{"formula": "Pb3HgS4", "sg": "P4/mmm", "xc": "DFT (PBEsol)", "atomic volume [Å³/atom]": 24.4}
{"formula": "O3W", "sg": "P-421m", "case": "-2.25% biaxial strain parallel to (100)", "xc": "DFT (PBEsol)", "atomic volume [Å³/atom]": 13.5, "observed": "unstrained O3W (P21/c): volume = 13.22 Å³/atom (diffraction)"}
{"formula": "Zr2WTiSi4", "sg": "Pm", "xc": "r2SCAN meta-GGA", "atomic volume [Å³/atom]": 15.9}
{"formula": "Sn2Si2Ge", "sg": "R3m", "case": "-2.4% uniaxial strain along [0001]", "xc": "r2SCAN meta-GGA", "atomic volume [Å³/atom]": 25.9}
{"formula": "CuMgP2Y", "sg": "P3m1", "xc": "PET-MAD-S 1.6 (machine-learned potential)", "atomic volume [Å³/atom]": 19.1}
{"formula": "La3In2Al", "sg": "P-3m1", "xc": "optPBE-vdW", "atomic volume [Å³/atom]": 30.2}
{"formula": "Al3PSb2", "sg": "P3m1", "xc": "r2SCAN meta-GGA", "atomic volume [Å³/atom]": 26.3}
{"formula": "ordered La5Mg0.5Cd0.5", "sg": "I4/mmm", "xc": "r2SCAN meta-GGA", "atomic volume [Å³/atom]": 35.0}
{"formula": "NbPd2W", "sg": "Pmmm", "xc": "AM05", "atomic volume [Å³/atom]": 15.2}
{"formula": "CaI2", "sg": "P42/mnm", "xc": "DFT-LDA", "atomic volume [Å³/atom]": 39.6}
{"formula": "AsAuCa", "sg": "I41md", "xc": "DFT (PBEsol)", "atomic volume [Å³/atom]": 22.5}
{"formula": "AgHSe", "sg": "Aem2", "xc": "SCAN+rVV10", "atomic volume [Å³/atom]": 19.9}